| Formula | Space group | Theory | Volume [Å³/atom] | experiment |
|---|---|---|---|---|
| Al₃PS₃ | No. 25 | HSE06 hybrid DFT | 21.6 | - |
| LiCuAl | P-62m | DFT (PBE) | 14.0 | - |
| SbF3 | R-3 | r²SCAN+D4 | 16.9 | SbF3 (Ama2): volume = 16.76 Å³/atom (diffraction) |
| SrMgH₂F₂ | No. 36 | r²SCAN+rVV10 | 12.9 | - |
| LiTa₂N₃ | No. 71 | r2SCAN meta-GGA | 10.0 | - |
| Ba₂CaCu₂O₆ | No. 139 | r2SCAN meta-GGA | 13.8 | - |
| Cs₃Pb₂F₇ | No. 36 | r2SCAN meta-GGA | 23.6 | - |
| Al₄C₃ | No. 227 | HSE06 hybrid DFT | 11.1 | Al4C3 (R3m): volume = 11.39 Å³/atom (diffraction) |